First-principles data

Formula & Space group & Method & Remark & Cell volume per atom [A^3/atom] & experiment \\
\hline
Pb$_2$SnS$_3$ & Imm2 & r²SCAN & - & 26.3 & - \\
Pt$_7$AlGe$_2$ & I4/mmm & GGA-PBEsol & - & 15.7 & - \\
BaSrNiH4 & Cmcm & GGA-PBEsol & - & 15.1 & - \\
Ge$_3$Se$_4$ & C2/m & r²SCAN & - & 23.0 & - \\
Cu$_2$Zn$_3$HgB$_2$Se$_8$ & C2 & r²SCAN & - & 20.4 & - \\
Ba$_2$SrPb$_2$Nb$_4$O$_{15}$ & P3m1 & MACE-MPA-0 (machine-learned potential) & - & 14.6 & - \\
AuAg & P-6m2 & GGA-PBEsol & - & 16.8 & - \\
InGa2Al3SbP5 & R3 & r²SCAN & - & 22.5 & - \\
CuInTe$_2$ & Fdd2 & GGA-PBEsol & - & 29.6 & CuInTe2 (I-42d): volume 29.33 Å³/atom (diffraction) \\
Cd4HgS4Te & Cm & HSE & - & 27.3 & - \\
Ba$_2$Ge$_6$Te$_7$Se & Cm & PET-OMat-S (machine-learned potential) & - & 32.6 & - \\
In$_2$TeSe & P-3m1 & r²SCAN+D3(BJ) & - & 32.8 & - \\
Ti$_2$RuNiSb$_2$ & I-42d & r²SCAN+rVV10 & - & 18.0 & - \\
HgZn$_2$SSe$_2$ & I-4m2 & r²SCAN & - & 23.7 & - \\
IrPd$_2$Sn$_4$ & R-3m & r²SCAN & - & 21.0 & - \\
Pb$_4$Sn$_2$Te$_3$Se$_3$ & C2/m & GGA-PBEsol & - & 30.1 & - \\
Ga2AlN2P & Imm2 & r²SCAN & - & 13.7 & - \\
Rb$_3$TeF & Pm-3m & HSE & - & 34.3 & - \\
CuInSe2 & C2 & PET-MAD-S 1.6+D3(BJ) (machine-learned potential) & - & 23.0 & CuInSe2 (I-42d): volume 24.29 Å³/atom (diffraction) \\
Fe$_4$Co$_4$Si$_3$Ge & Pm & GGA-PBEsol & - & 10.7 & - \\
LaCoZn & P-62m & r²SCAN+rVV10 & - & 18.7 & - \\
MgAgInTe$_3$ & P1 & r²SCAN & - & 34.0 & - \\
InGa$_4$Sb$_5$ & I-4 & r²SCAN & - & 30.0 & - \\
BaHBrCl & Pm & GGA-PBEsol & - & 25.8 & - \\
Pd$_4$SeS$_7$ & P3m1 & rVV10 & - & 18.6 & - \\
Pt$_3$Ir$_2$Co & Cmmm & GGA-PBEsol & - & 14.0 & - \\
MnFe$_2$Si & Fm-3m & PET-OMat-S (machine-learned potential) & - & 10.9 & volume 10.92 Å³/atom (diffraction) \\
In6PAs5 & R3 & r²SCAN & - & 28.0 & - \\
Sr$_2$PtNiO$_6$ & R-3 & PET-OMAD-S (machine-learned potential) & - & 11.5 & - \\
Ga$_5$Ge & Cmmm & LDA & - & 17.4 & - \\
Sr$_3$PbO$_4$ & Pm-3m & WC & - & 17.0 & - \\
SnGeS$_4$ & I-4 & PBEsol+D3 & doubtful: it relaxed to a cell whose proportions differ from the given one's by over 8% & 23.6 & - \\